Computed values

When α-Ti in P63/mmc (-1% biaxial strain in the (0001) plane) is calculated with MEAM (force field), the volume is 17.1 Å³/atom. When unstrained Ti (P63/mmc) is measured, the volume is 17.66 Å³/atom (diffraction).
We ran DFT (LDA) on 1T-TiSe2 (P = 6 GPa) and found that its volume is 18.1 Å³/atom. In experiments on TiSe2 (P-3m1) at ambient pressure, the volume is 21.60 Å³/atom (diffraction).
When CoAuCu2Sn4 intermetallic in P3m1 (P = 3 GPa) is calculated with DFT-PBE, the volume is 19.0 Å³/atom.
When RuBiO3 in Pm-3m is calculated with DFT-r2SCAN, the volume is 12.3 Å³/atom.
We ran PET-MAD-S 1.6 (machine-learned potential) on VTaNb2N4 (vanadium tantalum niobium nitride) in P3m1 and found that its volume is 10.3 Å³/atom.
We ran rev-vdW-DF2 on BiNiO2S in Pmm2 and found that its volume is 13.7 Å³/atom.
When fcc Pb is calculated with DFT (LDA), the volume is 29.7 Å³/atom. As measured, Pb (Fm-3m) has a volume of 30.33 Å³/atom (diffraction).
When Lu2CdSe4 (lutetium cadmium selenide) in Fd-3m is calculated with DFT-PBE, the volume is 28.5 Å³/atom.